Task: estimate the PBEsol result for Sc2GeC (R3m).
Answer: DOS near E_F (about ±0.2 eV) 0.330 states/eV per atom, average Fermi velocity 5.129 10⁵ m/s, shear modulus (VRH average) 65.91 GPa, E_Hill 163.6 GPa, elastic stiffness c11 207.2 GPa and elastic stiffness c12 67.78 GPa

Q: What does PBEsol give for the Ba-Co-Ga compound Ba₂CoGa (R3m)?
A: The DOS near E_F (about ±0.2 eV) is 1.167 states/eV per atom, the shear modulus (VRH average) is 3.41 GPa, the E_Hill is 9.61 GPa, the elastic stiffness c11 is 34.96 GPa, the elastic stiffness c12 is 29.29 GPa and the elastic stiffness c13 is 6.68 GPa.

Task: estimate the PET-MAD-S 1.6 (machine-learned potential) result for Cd2Hg2SeS3 (C2).
Answer: ΔE_f -0.52 eV per atom

Q: What does TASK give for NaCl-type gallium monoarsenide?
A: The DOS near E_F (about ±0.2 eV) is 0.496 states/eV per atom and the average Fermi velocity is 9.134 10⁵ m/s.

As measured, InCuS2 (I-42d) has a volume of 21.20 Å³/atom (diffraction).
Q: What does WC give for CuAu-ordered InCuS₂ (P4̄m2)?
A: The volume is 20.7 Å3/atom.

Q: What does r2SCAN+D3(BJ)-ATM give for CdInPS (R3m)?
A: The calculated VBM–CBM gap is 1.19 eV.

Q: What does HSE06 give for the Zr-Ir-Cu-In compound ZrIrCuIn (F4̄3m)?
A: The volume is 16.9 Å3/atom.

Q: What does r2SCAN give for the copper mercury indium selenide CuHg₂InSe₄ (I4̄)?
A: The ΔE_f is -0.41 eV per atom.